Compound & Symmetry & Case & Theory & Remark & Result & experiment \\
\hline
body-centered cubic Rb & - & - & DFT (LDA) & - & volume 77.2 Å³/atom & volume 88.23 Å³/atom (77 K, diffraction) \\
tetragonal PbTiO$_{3}$ & P4mm, #99 & under 12 GPa pressure & DFT (r2SCAN) & - & volume 11.6 Å³/atom & PbTiO3 (P4mm) at ambient pressure: volume 12.62 Å³/atom (298 K, diffraction) \\
hexagonal NbB$_{2}$ & - & under 6 GPa pressure & DFT (r2SCAN) & - & resistivity from phonons at 300 K (in the basal plane) 8.820 μΩ cm; resistivity from phonons at 300 K (along c) 8.664 μΩ cm; electron-phonon coupling constant λ 0.751; electrons' mean free path at 300 K 7.453 nm & NbB2 (P6/mmm) at ambient pressure: resistivity 12 μΩ cm (298 K, probably sintered sample), electron–phonon coupling constant 0.36 (polycrystal, by McMillan's formula, McMillan formula from calorimetric Tc and Debye temperature) \\
L12 AgPd$_{3}$ & - & - & DFT (PBEsol) & - & transverse speed of sound in a polycrystal 2.204 km/s; elastic Debye temperature 299.5 K & - \\
monoclinic Na$_{3}$Y$_{2}$LuS$_{6}$ & C2/m, #12 & - & DFT (PBEsol) & - & hole mass (harmonic mean over directions) 0.521 m_e; shear modulus (Hill average) 32.71 GPa; Young's modulus (Hill average) 80.47 GPa; highest zone-centre vibration of the computed cell 276.6 cm⁻¹; energy of mixing from NaYS2 and NaLuS2 in the R-3m structure 0.805 meV/atom; Poisson's ratio (Hill average) 0.230 & - \\
rhombohedral InBPSb & R3m, #160 & ε$_{biax}$ = +1.5% in the (0001) plane & PET-MAD-S 1.6 (machine-learned potential) & - & energy relative to the unstrained cell 4.628 meV/atom; mean in-plane stress, positive in tension 2.288 GPa & - \\
tetragonal TiAl$_{2}$ & I4/mmm, #139 & - & EAM (force field) & - & volume 17.2 Å³/atom & TiAl2 (Cmmm): volume 16.09 Å³/atom (diffraction) \\
trigonal Nb$_{4}$Ru$_{2}$CN & P$\bar{3}$m1, #164 & - & DFT (PBEsol) & - & lowest optical phonon at the zone centre (negative if imaginary) 48.30 cm⁻¹; resistivity from phonons at 300 K (in the basal plane) 49.12 μΩ cm; resistivity from phonons at 300 K (along c) 90.62 μΩ cm; electron-phonon coupling constant λ 1.052; electrons' mean free path at 300 K 1.805 nm & - \\
NiSi2 & Fm-3m & -1.5% uniaxial strain along [001] & DFT (r2SCAN) & - & density of states within about 0.2 eV of the Fermi level 0.270 states/eV per atom; mean Fermi velocity 6.597 10⁵ m/s; Drude plasma energy (mean over directions) 5.315 eV; Drude plasma energy (in the basal plane) 5.393 eV; Drude plasma energy (along c) 5.155 eV; resistivity times mean free path, ρλ (mean over directions) 14.05 10⁻¹⁶ Ω m² & unstrained NiSi2 (Fm-3m): plasma energy 4.6 eV (Drude fit to optical constants); unstrained NiSi2 (Fm-3m): plasma energy 4.6 eV \\
antifluorite Li$_{2}$O & - & ε$_{biax}$ = -1% in the (001) plane & HSE06@PBE & - & calculated band gap 6.69 eV & unstrained Li2O (Fm-3m): band gap 8.0 eV \\
B2PSb & P-4m2 & at 4 GPa & DFT (PBEsol) & without LO-TO splitting & top optical phonon 723 cm-1 & - \\
TiSiC2 & P-4m2 & - & DFT (PBEsol) & - & volume 11.6 Å³/atom & - \\